Formula & Space group & System & expt. & Method & Remark & Result \\
\hline
MoSe2 & P63/mmc & under -3% of biaxial strain in the (0001) plane & unstrained MoSe2 (2H, P63/mmc): band gap 1.08 eV (300 K, photocurrent spectroscopy) & LDA (VWN) & - & calculated widest gap near the Fermi level 0.775 eV; calculated gap between filled and empty levels 0.775 eV \\
FeSi-type RuSi & P213 & - & band gap 0.31 eV (activated resistivity) & r²SCAN & - & calculated widest gap near the Fermi level 0.294 eV; calculated gap between filled and empty levels 0.294 eV \\
wurtzite ZnO & - & - & band gap 3.3 eV (adamantine, 300 K) & r²SCAN & - & calculated widest gap near the Fermi level 1.237 eV; calculated gap between filled and empty levels 1.237 eV \\
GaAlN2 & Cm & Cd substituting for Al (site 2 of 3), 1 in 9 & - & HSEsol & - & calculated widest gap near the Fermi level 2.996 eV; calculated gap between filled and empty levels 0.000 eV; net spin moment of the cell 1 μB; largest spin moment on one atom 0.238 μB \\
chalcopyrite GaAgSe$_{2}$ & I$\bar{4}$2d & - & band gap 1.8 eV (chalcopyrite, 298 K) & PBE+D3(BJ) & - & calculated widest gap near the Fermi level 0.218 eV; calculated gap between filled and empty levels 0.218 eV \\
willemite-II Si$_{3}$N$_{4}$ & - & - & Si3N4 (amorphous): band gap 5.0 eV (approximate value) & r2SCANh & - & calculated widest gap near the Fermi level 5.506 eV; calculated gap between filled and empty levels 5.506 eV \\
AgCuS & Pnma & P substituting for S, 1 in 8 & undoped AgCuS (room-temperature orthorhombic (beta), Cmc21): band gap 0.9 eV (optical diffuse reflectance) & r²SCAN & - & calculated widest gap near the Fermi level 0.356 eV; calculated gap between filled and empty levels 0.000 eV \\
sillimanite (Al$_{2}$SiO$_{5}$) & - & Ge atom occupying a Si lattice site, 1 in every 4 substituted & undoped Al2SiO5 (Pnma): band gap 9.1 eV (single crystal, XPS valence edge plus core-level electron energy loss onset) & HSE06@PBE & - & calculated widest gap near the Fermi level 6.637 eV; calculated gap between filled and empty levels 6.637 eV \\
half-Heusler BiNiY & - & - & - & r²SCAN & - & calculated widest gap near the Fermi level 0.294 eV; calculated gap between filled and empty levels 0.294 eV \\
Sn$_{3}$HfO$_{8}$ & Pmmm & Ga atom occupying a Sn lattice site (site 2 of 3), 1 in every 6 substituted & - & PBE & - & calculated widest gap near the Fermi level 1.736 eV; calculated gap between filled and empty levels 0.000 eV \\
tetragonal YPO$_{4}$ & - & neutral missing P atom, 36-atom simulation cell & undoped YPO4 (I41/amd): optical gap 8.55 eV (powder, 7 K, exciton peak in VUV luminescence excitation spectrum) & PBEsol & - & calculated widest gap near the Fermi level 3.306 eV; calculated gap between filled and empty levels 0.520 eV \\
AlGa$_{2}$N$_{3}$ & Cm & - & AlGa2N3 (alloy, P63mc): band gap 4.09 eV (film, photoluminescence peak) & PBE0@PBE & - & calculated widest gap near the Fermi level 4.567 eV; calculated gap between filled and empty levels 4.567 eV \\
YScInN3 & Cmmm & neutral Y vacancy (site 2 of 2), 24-atom cell & - & PBE & doubtful & calculated widest gap near the Fermi level 0.587 eV \\
BiScO$_{2}$Te & I4mm & Pb atom occupying a Bi lattice site, 1 in every 5 substituted & - & r²SCAN & - & calculated widest gap near the Fermi level 0.857 eV; calculated gap between filled and empty levels 0.000 eV \\
In2GaAlP4 & P1 & Ge substituting for Ga, under -2% of biaxial strain in the (001) plane (on the ordered crystal's own axes), 1 in 4 & undoped Al0.25Ga0.25In0.5P (alloy, F-43m): band gap 2.25 eV (disordered alloy, at direct-indirect crossover composition) & AM05 & - & calculated widest gap near the Fermi level 0.957 eV; calculated gap between filled and empty levels 0.000 eV \\
AgRb$_{2}$Sb & Cmcm & - & - & HSE06 & - & calculated widest gap near the Fermi level 1.841 eV; calculated gap between filled and empty levels 1.841 eV \\